{"compound": "Mn3PtB2", "space_group": "Fmm2", "method": "HSE06", "computed band gap [eV]": 0.0}
{"compound": "Zn2CdMgS4", "space_group": "P-42m", "method": "GW (G0W0 from HSE06)", "computed band gap [eV]": 3.7}
{"compound": "InNaRb2F6", "space_group": "I4/m", "system": "+1.2% biaxial strain in the (110) plane", "method": "HISS+SOC", "computed band gap [eV]": 8.8}
{"compound": "Nb2AsP", "space_group": "Imm2", "method": "HISS", "computed band gap [eV]": 0.0}
{"compound": "TiZrBa2N4", "space_group": "I-4", "method": "HSE06", "computed band gap [eV]": 3.0}
{"compound": "SnPbO3", "space_group": "R-3", "system": "on the lattice of CdSnO3", "method": "HSE06", "computed band gap [eV]": 3.0, "observed": "unstrained SnPbO3 (Fd-3m): band gap 2.8 eV (powder, UV-vis diffuse reflectance)"}
{"compound": "AlGaSnI6", "space_group": "R3", "system": "+1% uniaxial strain along [1-100]", "method": "HSE06+D3(BJ)", "computed band gap [eV]": 2.8}
{"compound": "Al2Ga4BAs7", "space_group": "R3m", "system": "on the lattice of Ga4Al2BP7", "method": "HSE06", "computed band gap [eV]": 1.0}
{"compound": "MoTa8W3", "space_group": "Immm", "method": "HISS", "computed band gap [eV]": 0.0}
{"compound": "W2SO5", "space_group": "P4mm", "method": "PBE0", "computed band gap [eV]": 2.3}
{"compound": "ZnBeS2", "space_group": "Pmn21", "method": "LDA", "computed band gap [eV]": 2.6}
{"compound": "InNaK2F6", "space_group": "I4/m", "method": "revPBE0", "computed band gap [eV]": 8.4}
{"compound": "SrB2PtO6", "space_group": "R-3", "system": "at 4 GPa", "method": "HSE06", "computed band gap [eV]": 4.1}
{"compound": "NiCuGe3O8", "space_group": "Cm", "method": "revPBE0", "computed band gap [eV]": 4.3}
{"compound": "Ti2N", "space_group": "Pmmn", "method": "HSE06", "computed band gap [eV]": 0.0}
{"compound": "SnNa2GeTe4", "space_group": "Fmm2", "method": "r2SCAN", "computed band gap [eV]": 0.5}
{"compound": "Na3H2F", "space_group": "P-3m1", "method": "HSE06", "computed band gap [eV]": 4.8}
{"compound": "zircon-type VYO4", "method": "GLLB-SC", "computed band gap [eV]": 4.9, "observed": "optical gap 4.0 eV (approximate absorption edge)"}
{"compound": "Fe8Ga2AlZn", "space_group": "P-1", "method": "HSEsol", "computed band gap [eV]": 0.0}
{"compound": "Zn4S2SeTe", "space_group": "Pm", "system": "-0.8% uniaxial strain along [100]", "method": "DD-RSH-CAM", "computed band gap [eV]": 2.4}
{"compound": "HgMgAg2F6", "space_group": "R3", "system": "on the lattice of Na2MgHgF6", "method": "HSE06", "computed band gap [eV]": 3.1}
{"compound": "Zn3HgCdS5", "space_group": "R3m", "method": "r2SCAN", "computed band gap [eV]": 1.3}
{"compound": "SnIn3", "space_group": "Pm-3m", "method": "HSE06", "computed band gap [eV]": 0.0, "observed": "SnIn3 (I4/mmm): band gap 0 eV (a metal, no gap)"}
{"compound": "MoCu3", "space_group": "Pmmn", "system": "on the lattice of MoNi3", "method": "HSE06", "computed band gap [eV]": 0.0}
{"compound": "Zn7CdS5Se3", "space_group": "P3m1", "system": "on the lattice of MgZn7S5Se3", "method": "AM05", "computed band gap [eV]": 0.9}
{"compound": "SnRhNb half-Heusler", "system": "+0.75% uniaxial strain along [111]", "method": "PBEsol", "computed band gap [eV]": 0.7}
{"compound": "HgPb4S3Se2", "space_group": "I4mm", "method": "TASK", "computed band gap [eV]": 0.0}
{"compound": "ZrSiTe", "space_group": "P4/nmm", "method": "rVV10", "computed band gap [eV]": 0.0}
{"compound": "Sn2Si3", "space_group": "Imm2", "method": "PBEsol", "computed band gap [eV]": 0.0}
{"compound": "AlZnRhIr", "space_group": "F-43m", "system": "-2.4% biaxial strain in the (110) plane, other dimensions held", "method": "HSEsol+SOC", "computed band gap [eV]": 0.0}
{"compound": "Cr6MnCoSn4", "space_group": "I4mm", "method": "PBEsol+DMFT", "computed band gap [eV]": 0.0}
{"compound": "Al2TeSe4", "space_group": "I4/m", "system": "at 0.5 GPa", "method": "HSE06", "computed band gap [eV]": 2.2}